At the HISS level, TaMoRuCo4Rh in Amm2 (uniaxial strain ∥ [100]: +1.5%) shows a calculated E_gap of 0.00 eV.
At the HISS level, CeCuHf2N4 in Cmcm shows a calculated E_gap of 0.00 eV.
At the PBEsol+DMFT level, CoPd in Pmma (external pressure of 20 GPa) shows a calculated E_gap of 0.00 eV. In the lab, Pd0.5Co0.5 (alloy) at ambient pressure shows a band gap of 0 eV (metallic, no gap).
At the GFN1-xTB (tight binding) level, WSSe in P3m1 (+1.5% (0001) biaxial strain) (remark: doubtful: it relaxed to a cell whose proportions differ from the given one's by over 8%) shows a calculated E_gap of 0.65 eV. When WSSe (R3m) is measured, the optical gap is 1.77 eV (film, 1 layer, 295 K, micro-photoluminescence peak).
According to HSEsol, Re3VS6Se2 in P3m1 has a calculated E_gap of 0.00 eV.
At the r2SCAN+rVV10 level, SrAuAs in P63/mmc shows a calculated E_gap of 0.00 eV.
According to HSE06, MnN2Se2 in P-3m1 (-3% biaxial strain in the (0001) plane) has a calculated E_gap of 0.00 eV.
According to HSE06, O1-nickel dioxide (relaxed from P-3m1) has a calculated E_gap of 2.29 eV.
At the HSE06 level, BaYSe2F in P4/mmm shows a calculated E_gap of 2.40 eV.
According to PBEsol+DMFT, Zr2NiGa in P4/mmm has a calculated E_gap of 0.00 eV.
At the mBJ level, CsGaTe2 in Ama2 shows a calculated E_gap of 2.29 eV.
At the r²SCAN level, Ta8Ru in I4/mmm (-1.5% (100) biaxial strain) shows a calculated E_gap of 0.00 eV.
According to evGW@r2SCAN, silver hexachlororhenate (Ag2ReCl6) in Fm-3m has a calculated E_gap of 2.45 eV.
According to HSE06, Mg3ZnPb2S4Se2 in P1 (-1.5% biaxial strain in the (001) plane) has a calculated E_gap of 2.48 eV.
At the DD-RSH-CAM level, Kr in Fm-3m (+2% biaxial strain in the (111) plane) shows a calculated E_gap of 12.58 eV. Experiment gives unstrained Kr (solid, Fm-3m) a band gap of 11.7 eV (from Wannier series limit, n=2 and 3 lines, optical exciton series).
According to sX-LDA, Pb2Cd2SSe3 in Cm (external pressure of 4.5 GPa) has a calculated E_gap of 0.73 eV.
At the vdW-DF-C09 level, Sn2PtSe6 in P-3m1 (remark: doubtful: it relaxed to a cell whose proportions differ from the given one's by over 8%) shows a calculated E_gap of 0.00 eV.
According to HSE06, sulvanite-type copper vanadium selenide (relaxed from P-43m) has a calculated E_gap of 1.76 eV.
At the HSE06 level, AlB2-type plutonium diboride in P6/mmm (uniaxial strain ∥ [0001]: +3%) (remark: not the ground state) shows a calculated E_gap of 0.00 eV.
At the HSE06+D3(BJ) level, Ga2S2Te in R-3m shows a calculated E_gap of 0.00 eV.
At the PBEsol level, MgPb2ZnS4 in I-4 shows a calculated E_gap of 0.97 eV.
At the HSE03 level, RaCrS2 in P4/nmm (AFM stacking of FM (100) layers) shows a calculated E_gap of 1.55 eV.
According to HSE06+D3(BJ), HfSnS4 in C2/m has a calculated E_gap of 0.91 eV.
At the PBEsol level, BaNiO2 in Cmcm (+1.6% (100) biaxial strain) shows a calculated E_gap of 0.40 eV.